At the HSE06 hybrid DFT level, tetragonal Mg2SeTe (I-42d) shows an atomic volume of 30 Å³/atom.
According to GGA-PBEsol, monoclinic SrTeO4 (P2/c) has an atomic volume of 15 Å³/atom. As measured, SrTeO4 (Pbcn) has a volume of 15.40 Å³/atom (295 K, diffraction).
At the GGA-PBEsol level, monoclinic Ta4VS8 (Cm) shows an atomic volume of 18 Å³/atom.
According to MACE-MPA-0 (machine-learned potential), tetragonal Co5Ga4Ge (P4/mmm) has an atomic volume of 12 Å³/atom.